SCAN gives orthorhombic Be37Si5P26 (#21) a mean atomic volume of 13.7 Å³ per atom.
r2SCAN+U predicts that monoclinic WTi2O6 (#10) has a mean atomic volume of 10.8 Å³ per atom.
r2SCAN+rVV10 gives trigonal Bi3InMnSc (#156) a mean atomic volume of 27.1 Å³ per atom.
r2SCAN+rVV10 gives TaNb2Se5 (R3m) a mean atomic volume of 21.3 Å³ per atom.
r2SCAN+rVV10 gives monoclinic Pb2F3 (#6) a mean atomic volume of 17.4 Å³ per atom.
DFT (r2SCAN) predicts that hexagonal Zn6MoNb2 (#194) has a mean atomic volume of 14.4 Å³ per atom.
DFT (r2SCAN) gives B2 GaCo a mean atomic volume of 11.7 Å³ per atom. Measurements on it find a volume of 11.92 Å³/atom (diffraction).
r2SCAN+rVV10 predicts that P2S5 (C2) has a mean atomic volume of 23.1 Å³ per atom.
r2SCAN+rVV10 gives Mg4(BH4)(BO3)2F (P2) a mean atomic volume of 13.3 Å³ per atom.
DFT (r2SCAN) gives trigonal InB (#164) a mean atomic volume of 17.5 Å³ per atom.
DFT (r2SCAN) predicts that orthorhombic NiNbGe (#62) has a mean atomic volume of 14.1 Å³ per atom.
hybrid DFT (HSE06) gives triclinic Fe9F31 (#1) a mean atomic volume of 13.4 Å³ per atom.
DFT (r2SCAN) predicts that cubic MoZrCs2O6 (#225) has a mean atomic volume of 14.3 Å³ per atom.
r2SCAN+rVV10 predicts that Zn3AlSb3 (P42/nmc) has a mean atomic volume of 25.9 Å³ per atom.
DFT (r2SCAN) gives Hf2W3Mo2Zn (P4/mmm) a mean atomic volume of 16.9 Å³ per atom.
DFT (r2SCAN) gives hexagonal Sc2B (#187) a mean atomic volume of 17.2 Å³ per atom.
DFT (r2SCAN) gives LaCu2O4 (C2/c) a mean atomic volume of 12.0 Å³ per atom.
r2SCAN+rVV10 predicts that triclinic Ta2AgYTe6 (#2) has a mean atomic volume of 28.4 Å³ per atom.
DFT (r2SCAN) gives Zn2In2NbN5 (P1) a mean atomic volume of 13.7 Å³ per atom.
r2SCAN+U gives CoO2 (Fd-3m) a mean atomic volume of 10.2 Å³ per atom. Experimentally, CoO2 (Cm) has a volume of 10.12 Å³/atom (diffraction).
DFT (r2SCAN) gives Ba4LaNi3O12 (R-3m) a mean atomic volume of 14.0 Å³ per atom.
r2SCAN+U+rVV10 gives monoclinic VSn3O5 (#14) a mean atomic volume of 15.6 Å³ per atom.
DFT (r2SCAN) gives cubic SnMnRu2 (#225) a mean atomic volume of 14.9 Å³ per atom.
DFT (r2SCAN) gives tetragonal Sn2RhCr (#123) a mean atomic volume of 18.2 Å³ per atom.
DFT (r2SCAN) gives monoclinic SnGaCa2N3 (#12) a mean atomic volume of 15.8 Å³ per atom.
DFT (r2SCAN) gives monoclinic nickel orthophosphate (#14) a mean atomic volume of 11.8 Å³ per atom. In the lab, it shows a volume of 10.65 Å³/atom (diffraction).
DFT (r2SCAN) gives hexagonal Mn6Ta3Ti3Ge5Si (#189) a mean atomic volume of 14.9 Å³ per atom.
DFT (r2SCAN) predicts that Na2La2TaV3O12 (C2) has a mean atomic volume of 11.5 Å³ per atom.
DFT (r2SCAN) predicts that rhombohedral Nb2CN (#166) has a mean atomic volume of 11.0 Å³ per atom.
r2SCAN+rVV10 predicts that monoclinic In2SiS5 (#7) has a mean atomic volume of 24.6 Å³ per atom.
DFT (r2SCAN) gives tetragonal AgLi2AsS4 (#82) a mean atomic volume of 21.3 Å³ per atom.
hybrid DFT (HSE06) predicts that BaYO(BO3) (Pnma) has a mean atomic volume of 14.9 Å³ per atom.